crystal	symmetry	case	theory	remark	computed smallest valence-to-conduction band gap at the same k-point [eV]	measured
rhombohedral molybdenum(IV) sulfide	-	-	r²SCAN+D3(BJ)	-	1.804	-
AsAuCa$_2$	No. 160	-	DFT (LDA)	doubtful: the gap is so narrow that the bands may be crossed or inverted	0.441	-
boron bromide	No. 176	under an applied pressure of 4 GPa	DD-PBE0	-	5.684	-
Al$_2$As$_5$BGa$_2$	No. 160	-	DFT (LDA)	-	0.184	-
BaMg$_4$O$_5$	No. 12	-	PBE0-1/3	-	5.795	-
SiC	Imm2	at 5 GPa	optB88-vdW	-	1.874	SiC (3C, F-43m) at ambient pressure: smallest direct gap = 5.8 eV (X5v-X1c critical point transition, assigned with band calculation, reflectivity)
O$_6$Sc$_2$SnZn	No. 146	-	r²SCAN+D3(BJ)	-	3.831	-
Na2ZnGeSeS3	Cm	on the lattice of Na2ZnSnSeS3	MS-B86bl	-	1.684	-
Mg$_6$O$_8$Zr	No. 225	-	hybrid DFT (HSE06)	-	6.299	-
NaRb2TeF	P4/mmm	-	N12-SX	-	2.118	-
Na2LiTaS4	P-42m	-	r²SCAN+rVV10	-	3.628	-
AsBaO$_3$	No. 225	-	hybrid DFT (HSE06)	-	2.807	-
CdZn2S3	Cc	at 4 GPa	DD-r²SCANH	-	3.549	-
Cd3ZnS2Te2	P3m1	at 4.5 GPa	r²SCANh	-	1.128	-
GeSi4C5	R3m	-	DFT-PBEsol	-	2.599	-
CuFr$_5$O$_2$Se	No. 123	using the Fr$_5$CuO$_2$Po cell parameters	N12-SX	-	1.489	-
BrISr	No. 12	-	rVV10	-	3.573	BrISr (Pnma): optical gap = 5.7 eV (78 K)
NaCl-type strontia	-	(110) biaxial strain, ε$_∥$ = +2.4%, ε$_⊥$ = 0	HSE12s	-	5.116	unstrained SrO (NaCl type, Fm-3m): smallest direct gap = 5.79 eV (single crystal, 2 K, direct gap at X point)
GeO$_4$Ti	No. 65	-	DD-PBE0	-	2.800	-
AlPSi	No. 156	uniaxial [0001] strain of -4.5%	hybrid DFT (HSE06)	-	2.050	-
PbSeSnTe	No. 26	-	HSEsol	-	0.771	-
orthorhombic Hg2Mg2SSeTe2	Cmm2	fixed Cd2Hg2SSeTe2 cell	DFT-PBEsol	-	0.329	-
AlGa2As2Sb	P3m1	-	PBEsol0	-	0.975	-
Rb2H2Te	C2/c	-	hybrid DFT (HSE06)	-	3.989	-